Calculated properties

Co3Ni2Cu2 (R3m) / LDA / density of states within about 0.2 eV of the Fermi level 0.966 states/eV per atom / spin polarisation near the Fermi level -63.51 % / largest spin moment on one atom 1.568 μB
YbNi₂Ge₂ (I4/mmm), ε_[001] = +3%, uniaxial / PBEsol (remark: doubtful: two programs disagree under PBEsol) / density of states within about 0.2 eV of the Fermi level 0.650 states/eV per atom / energy relative to the unstrained cell 4.542 meV/atom
B20 manganese monosilicide (P2₁3) / PBEsol / density of states within about 0.2 eV of the Fermi level 0.681 states/eV per atom / spin polarisation near the Fermi level -36.33 % / shear modulus (Hill average) 152.1 GPa / Young's modulus (Hill average) 370.9 GPa / elastic constant C11 415.7 GPa / elastic constant C12 122.4 GPa [experimental value: C11 = 316.5 GPa (cubic B20, single crystal, 300 K, resonant ultrasound spectroscopy), C12 = 86.96 GPa (cubic B20, single crystal, 300 K, resonant ultrasound spectroscopy)]
Ti₇Te (Fm3̄m), 6 GPa / LDA (VWN) / density of states within about 0.2 eV of the Fermi level 1.336 states/eV per atom
MoNi5Al4 (P4/mmm) / MVS / density of states within about 0.2 eV of the Fermi level 0.594 states/eV per atom
CaAuCd₃ (I4mm) / LAK / density of states within about 0.2 eV of the Fermi level 0.454 states/eV per atom
CrTiNbN₃ (P3m1), +2.25% (101̄0) biaxial strain, out-of-plane dimension fixed / PBEsol / density of states within about 0.2 eV of the Fermi level 0.404 states/eV per atom / spin polarisation near the Fermi level -6.72 % / largest spin moment on one atom 2.088 μB / energy relative to the unstrained cell 18.85 meV/atom / mean in-plane stress, positive in tension 13.79 GPa
ordered BaZn₀.₅Mg₀.₅ (Imm2) / r2SCAN / density of states within about 0.2 eV of the Fermi level 0.951 states/eV per atom / mean Fermi velocity 3.624 10⁵ m/s
Au₅NiAs (P4/mmm) / vdW-DF3-opt1 / density of states within about 0.2 eV of the Fermi level 0.574 states/eV per atom
TcAuF6 (R-3) / SCAN+rVV10 (remark: doubtful: the average over energy may be far from the value at the Fermi level itself, and can even change the other way) / density of states within about 0.2 eV of the Fermi level 1.414 states/eV per atom
Mg₄Ce₂PtCu (Amm2) / PBEsol / density of states within about 0.2 eV of the Fermi level 2.603 states/eV per atom / spin polarisation near the Fermi level 70.91 % / largest spin moment on one atom 0.741 μB
neodymium gallate (Pm3̄m) / r2SCAN / density of states within about 0.2 eV of the Fermi level 1.512 states/eV per atom / spin polarisation near the Fermi level 99.94 % / largest spin moment on one atom 2.732 μB [experimental value: NdGaO3 (Pnma): ordered moment = 1.1 μB (for Nd, powder neutron diffraction)]